Simulation summary

crystal	space group	case	theory	result	measured
BeSiO3	Aem2, orthorhombic	-	r2SCAN0	calculated direct band gap 9.00 eV; theoretical density 2.74 g cm⁻³; signed distance to the hull of all other phases (positive above) 27 meV per atom	-
RbPd2F5	Imma, orthorhombic	-	r2SCAN linear response, Monte Carlo	T_N (linear response) 47 K	-
Hg3Te2I2	I213, cubic	-	HSE06	calculated direct band gap 2.48 eV	Hg3Te2I2 (C2/c): band gap 1.93 eV (direct)
ZrTiS2	P-6m2, hexagonal	-	r2SCAN	theoretical density 5.14 g cm⁻³; signed distance to the hull of all other phases (positive above) 22 meV per atom; cohesive energy of the solid 5.80 eV per atom; density of states at the Fermi energy 0.12 per eV per atom	-
LiSn3SbTe5	R3m, rhombohedral	-	r2SCAN+rVV10	theoretical density 6.10 g cm⁻³; signed distance to the hull of all other phases (positive above) 15 meV per atom; cohesive energy of the solid 3.10 eV per atom	-
CsLaS2	R-3m, rhombohedral	-	r2SCAN	theoretical density 4.24 g cm⁻³; signed distance to the hull of all other phases (positive above) -145 meV per atom; cohesive energy of the solid 4.81 eV per atom	-
TiReSi	P-62m, hexagonal	-	r2SCAN	formation energy from the elements -0.79 eV per atom	-
ScRuRhSb	F-43m, cubic	-	r2SCAN	shear modulus 60 GPa; Young's modulus 161 GPa	-
La2CrVO6	P21/c, monoclinic	-	r2SCAN+U	theoretical density 6.61 g cm⁻³; signed distance to the hull of all other phases (positive above) 0 meV per atom	-
NiFeSe4	P21/c, monoclinic	-	r2SCAN+rVV10	theoretical density 7.05 g cm⁻³; signed distance to the hull of all other phases (positive above) 7 meV per atom; cohesive energy of the solid 3.78 eV per atom	-
PtAu3	R-3m	-	the learned potential PET-MAD, at its own relaxed structure and not DFT's	MLIP equilibrium volume V0 17.03 Å^3/atom; formation energy after relaxation with a machine-learned potential only 0.016 eV per atom; ML-predicted energy above hull at the ML-relaxed geometry 16 meV per atom	-
bismuth monoselenide (BiSe)	Pnnm, orthorhombic	-	HSE06	calculated band gap 0.00 eV	-
Bi2HgTe3	P-3m1, trigonal	-	r2SCAN+rVV10	shear modulus 18 GPa; Young's modulus 45 GPa	-
Na4CuGa5O10	C2/m	no spin	r2SCAN	theoretical density 5.44 g cm⁻³; cohesive energy of the solid 4.42 eV per atom	-
MgAlF5·2H2O	Imma, orthorhombic	-	r2SCAN+rVV10	magnetization M 0.00 μ_B/atom	-
HoAu2	Imma, orthorhombic	-	PBE	formation energy from the elements -0.78 eV per atom	-
K2Co2W2O9	I4/mmm, tetragonal	-	r2SCAN	max. atomic moment 2.42 μ_B; saturation magnetization 0.00 T; absolute DOS spin polarization at EF 0.0 %	-
magnesium tin nitride (MgSnN2)	Pna21, orthorhombic	-	r2SCAN	magnetization M 0.00 μ_B/atom	-
TaVO5	P4/nmm, tetragonal	-	r2SCAN	theoretical density 5.62 g cm⁻³; cohesive energy of the solid 6.64 eV per atom	-
BaSrTaMoO6	F-43m, cubic	-	r2SCAN	formation energy from the elements -2.97 eV per atom	-
strontium zirconium selenide (SrZrSe3)	Pnma, orthorhombic	compare: elements	PBEsol	GGA-PBEsol atomic volume 24.91 Å^3/atom; PBEsol formation enthalpy ΔHf at 0 K -1.633 eV per atom	-
wolframite-type nickel(II) tungstate	-	-	r2SCAN	calculated band gap 2.06 eV	optical gap 3.0 eV (from a Tauc plot that assumes an indirect gap, at room temperature, by optical absorption, on a platelet of compacted powder)
LiNdO2	I-4m2, tetragonal	-	r2SCAN	atomic volume 12.4 Å^3/atom	-
magnesium antimonate (MgSb2O6)	P-31m, trigonal	-	r2SCAN+U	magnetization M 0.00 μ_B/atom	-